crystal, symmetry, case, theory, remark, result, expt.
Pd, -, -, SCAN, -, theoretical band-gap energy 0.00 eV, "band gap = 0 eV (a metal, no gap)"
CoCuAl3, P3m1, -, SevenNet-0 (machine-learned potential), -, cell volume per atom 14.2 Å³ per atom, -
tetragonal F₂Zr, "I4/mmm, tetragonal", -, LDA, -, DOS within ~0.2 eV of EF 0.586 states/eV per atom; average vF 2.972 10⁵ m/s; directionally averaged bare plasma frequency 3.754 eV; intraband plasma energy for polarisation parallel to the basal plane 2.607 eV; intraband plasma frequency ωp (E ∥ c) 5.355 eV; ⟨ρλ⟩ (orientational average) 11.76 10⁻¹⁶ Ω m², -
CaZnC2O6, R-3, -, PBEsol, -, ρ 3.505 g/cm3; mean nearest-neighbour (NN) spacing 1.481 Å; lattice constant a 4.821 Å; unit-cell parameter c 15.92 Å; mean bond length between the Zn site and its 6 nearest neighbours 2.100 Å, "density = 3.45 g/cm³ (minrecordite), a = 4.818, c = 16.029 Å (minrecordite)"
AlAs, -, "uniaxial strain ∥ [111]: -3%, transverse dimensions constant", PBEsol, -, directional harmonic mean hole mass ⟨1/mh*⟩⁻¹ 0.244 m0; energy relative to the unstrained structure 9.452 meV per atom; axial stress under uniaxial loading (tensile positive) -4.396 GPa, -
ε-H₂Zr, "I4/mmm, tetragonal", -, PBE, -, resistivity–mean free path product in the basal plane 20.02 10⁻¹⁶ Ω m²; ρ0λ along c 18.23 10⁻¹⁶ Ω m², -
brucite (H₂MgO₂), -, -, r2SCAN+D3(BJ), -, directional harmonic mean hole mass ⟨1/mh*⟩⁻¹ 1.326 m0, -
trigonal AlN₂Y, "P3m1, trigonal", +3% biaxial strain parallel to (0001), LDA, -, theoretical band-gap energy 1.66 eV, -
orthorhombic AgW₃, "Cmmm, orthorhombic", -, PBEsol, -, ρ 17.21 g/cm3; mean nearest-neighbour (NN) spacing 2.713 Å; lattice constant a 3.176 Å; unit-cell edge length b 4.399 Å; unit-cell parameter c 9.107 Å; mean first-shell distance at the W site 2.879 Å, -
trigonal Ga₂Ni, "P3̄m1, trigonal", same cell size and shape as NiAl₂, LDA, doubtful, average vF 6.385 10⁵ m/s, -
rhombohedral BLuSe₃, "R3̄c, rhombohedral", -, PBEsol, -, cell volume per atom 23.7 Å³ per atom, -
PdPtGe, I-4m2, -, PET-OMat-S (machine-learned potential), -, cell volume per atom 17.0 Å³ per atom, -
tetragonal AgLaSb₂, "P4/nmm, tetragonal", -, optB88-vdW, -, formation energy per atom -0.71 eV atom⁻¹, -
VMoC, I-4m2, -, PBEsol, -, DOS within ~0.2 eV of EF 0.701 states/eV per atom; Voigt–Reuss–Hill shear modulus 132.3 GPa; Young's modulus E in the Hill approximation 333.3 GPa; single-crystal elastic constant C11 579.5 GPa; single-crystal elastic constant C12 115.9 GPa; single-crystal elastic constant C13 135.7 GPa, -
rhombohedral Al₂GaN₄Sc, "R3̄m, rhombohedral", -, PBEsol, without LO-TO splitting, highest phonon wavenumber at q = 0 (without LO–TO splitting) 758 cm^-1, -
cubic Pt₂ScSn, "Fm3̄m, cubic", -, vdW-DF-C09, -, DOS within ~0.2 eV of EF 0.509 states/eV per atom; average vF 6.490 10⁵ m/s, -
hexagonal SZn, -, -, AM05, -, cell volume per atom 19.3 Å³ per atom, volume = 19.81 Å³/atom (diffraction)
scheelite-type BaMoO₄, "I4₁/a, tetragonal", under 12 GPa, PET-OMAD-S (machine-learned potential), without LO-TO splitting, highest phonon wavenumber at q = 0 (without LO–TO splitting) 910 cm^-1, BaMoO4 (I41/a) at ambient pressure: highest zone-centre phonon = 892 cm⁻¹ (spontaneous Raman)
matlockite-type BaFCl, P4/nmm, -, PBEsol, -, directional harmonic mean hole mass ⟨1/mh*⟩⁻¹ 1.444 m0; Voigt–Reuss–Hill shear modulus 20.34 GPa; Young's modulus E in the Hill approximation 53.44 GPa; single-crystal elastic constant C11 77.48 GPa; single-crystal elastic constant C12 26.93 GPa, "C11 = 71.9 GPa (sound velocities), C12 = 28.2 GPa (sound velocities)"
Rb2PtC2, P-3m1, -, GW (G0W0 from PBE), -, theoretical smallest direct gap 1.504 eV, -
cubic AsPdSe, "P2₁3, cubic", -, PET-OMAD-S (machine-learned potential), -, K0 103 GPa, -
trigonal Al₂InN₃, "P3m1, trigonal", -3% biaxial strain parallel to (0001), PBEsol, -, lattice constant a 3.130 Å; unit-cell parameter c 8.125 Å; ρ 5.076 g/cm3; mean nearest-neighbour (NN) spacing 1.907 Å; shortest N–X distance (X in the first shell) 1.852 Å; largest N–ligand distance in the first coordination shell 2.151 Å, -
trigonal AlCaHSi, "P3m1, trigonal", -, HSE06@PBE, -, theoretical band-gap energy 0.77 eV, -
GaP, -, +1% biaxial strain parallel to (001), PBEsol, -, ρ 4.118 g/cm3; mean nearest-neighbour (NN) spacing 2.363 Å; shortest P–X distance (X in the first shell) 2.363 Å; largest P–ligand distance in the first coordination shell 2.363 Å; strain perpendicular to the (001) plane -0.987 %, "unstrained GaP (cubic -43m, F-43m): density = 4130 kg/m³"